Calculated properties

WC predicts that Nb₂CN in R3̄m (under uniaxial strain of -0.8% in the [0001] direction) has an electronic DOS in a window of about ±0.2 eV centered on the Fermi energy of 0.312 states/eV per atom and a mean Fermi speed of 7.212 10⁵ m/s. SevenNet-0 (machine-learned potential) predicts that YPbPS in P4/mmm (ε_biax = +2.4% in the (001) plane, all other strains zero) (remark: without LO-TO splitting) has a highest optical phonon frequency at Γ of 202 cm-1. GGA-PBEsol gives Cs₂SiBrI₅ in I4mm a cell length a of 7.946 Å, a c-axis lattice parameter of 11.21 Å, a theoretical density of 4.732 g/cm^3 and a mean nearest-neighbor separation of 2.898 Å. GGA-PBE predicts that TiVP₂ in Imm2 (ε_biax = +2.4% in the (010) plane, all other strains zero) has an electronic DOS in a window of about ±0.2 eV centered on the Fermi energy of 0.888 states/eV per atom, a mean Fermi speed of 1.799 10⁵ m/s, an electron spin polarization in an energy window around EF of -25.29 %, a largest single-site spin moment (m_max) of 0.264 μB, an energy relative to the unstrained structure of 14.97 meV per atom and a mean in-plane stress σ∥ (positive = tensile) of 7.134 GPa. GGA-PBEsol gives InGa4Sb5 in R3m (-1.5% uniaxial strain along [0001]) a cell length a of 4.401 Å, a c-axis lattice parameter of 52.86 Å, a theoretical density of 5.632 g/cm^3, a mean nearest-neighbor separation of 2.647 Å, a shortest Ga–neighbor distance in the first coordination shell of 2.625 Å and a d_max from Ga to its first coordination shell of 2.669 Å. HSE gives BiVC₂ in P6₃mc a theoretical band gap of 0.36 eV. GGA-PBE predicts that β-Ge₃N₄ in P6₃/m ((0001) plane strained biaxially by +2%) (remark: doubtful) has a hole conductivity effective mass (directional harmonic mean) of 3.113 m_e and an energy relative to the unstrained structure of 11.44 meV per atom. PBE+D3(BJ) predicts that CsNaF2 in R-3m has a lowest zone-centre optic mode frequency (negative when imaginary) of 80.27 cm-1 and an average ε∞ of 2.276. revPBE gives NaLiGe4O6 in P-3m1 (remark: doubtful) an electronic DOS in a window of about ±0.4 eV centered on the Fermi energy of 0.328 states/eV per atom. PET-OMat-S (machine-learned potential) gives a two-dimensional crystal of CrTe₂ a mean in-plane stiffness (2D Young's modulus) of 23.18 N/m. RPBE gives ordered NiGa₀.₅Al₀.₅ in P4/mmm ((110) plane strained biaxially by +2%) a theoretical band gap of 0.00 eV. GGA-PBEsol gives BaLa₂HfO₆ in R32 (at 6 GPa) an atomic volume of 16.2 Å3/atom. As measured, TiO2 (P42/mnm) has a volume of 10.39 Å³/atom (300 K, diffraction). GGA-PBEsol gives TiO₂ in P3₁21 an atomic volume of 19.7 Å3/atom. MACE-MPA-0 (machine-learned potential) predicts that Cd₃S₂Se in P3m1 has an atomic volume of 27.6 Å3/atom. When Se (P21/c) is measured, the volume is 28.47 Å³/atom (173 K, diffraction). GGA-PBE gives Se in Pm3̄m an atomic volume of 22.7 Å3/atom. GGA-PBEsol gives Ti₂HfCN₂ in Immm a formation energy from the elements of -1.63 eV/atom. GGA-PBE gives A-type La₂O₃ ((0001) plane strained biaxially by -1.5%) a me* of 1.32 m_e. GGA-PBE gives PtNi₃Ge₄ in Pm a cell length a of 5.466 Å, a lattice parameter b of 3.561 Å, a c-axis lattice parameter of 5.970 Å, a theoretical density of 9.455 g/cm^3, a mean nearest-neighbor separation of 2.393 Å and a β angle of the conventional unit cell of 90.15 degrees. r²SCAN gives PbSiGe2 in Ima2 (Ima2 order) (remark: doubtful: it includes the strain energy of another functional's geometry) a formation energy from the elements of 0.22 eV/atom. r2SCAN+rVV10 gives Ta₂NbSi₆ in C222 (remark: doubtful: it includes the strain energy of another functional's geometry) a formation energy from the elements of -0.50 eV/atom. As measured, SiC (3C, F-43m) has a smallest direct gap of 5.8 eV (X5v-X1c critical point transition, assigned with band calculation, reflectivity). AM05 predicts that 4H-SiC in P6₃mc has a theoretical Eg^dir of 3.274 eV. PBE+D3(BJ) predicts that ordered Hf₀.₅Ti₀.₅Te₂ in P3̄m1 (under uniaxial strain of -1.5% in the [112̄0] direction) has an atomic volume of 26.6 Å3/atom. rev-vdW-DF2 gives ReCl₆ in R3̄ (under uniaxial strain of -2% in the [0001] direction) a net magnetization of 0.14 μ_B/atom. GGA-PBE gives ordered CsGeBr₁.₅I₁.₅ in Pmmm (at 1 GPa) an atomic volume of 37.9 Å3/atom. PBE+SOC gives SnGe₂O₆ in C2 a theoretical band gap of 2.63 eV. As measured, HfSe2 (P-3m1) has a smallest direct gap of 2.02 eV (1T, reflectivity). B3LYP predicts that CdI2-type HfSe₂ has a theoretical Eg^dir of 2.577 eV. GGA-PBEsol gives Fe₂PtNi in Pmmm ((010) plane strained biaxially by -1.6%) an atomic volume of 12.0 Å3/atom. rSCAN gives HfWCSi in R3m a theoretical band gap of 0.00 eV. r2SCANh predicts that tetragonal PbTiO₃ (under uniaxial strain of +3% in the [110] direction) has a theoretical Eg^dir of 2.972 eV. GGA-PBEsol predicts that Gd2AlGaO6 in Cm (remark: doubtful) has a hole conductivity effective mass (directional harmonic mean) of 0.925 m_e. HSE06@PBE predicts that Li₂NbSbO₆ in R3 has a theoretical band gap of 4.93 eV. GGA-PBEsol gives Sr2TiNbO6 in P4/mmm (-0.8% uniaxial strain along [001]) an electronic DOS in a window of about ±0.2 eV centered on the Fermi energy of 0.192 states/eV per atom, an energy relative to the unstrained structure of 0.817 meV per atom and a uniaxial stress (tension positive) of -2.693 GPa.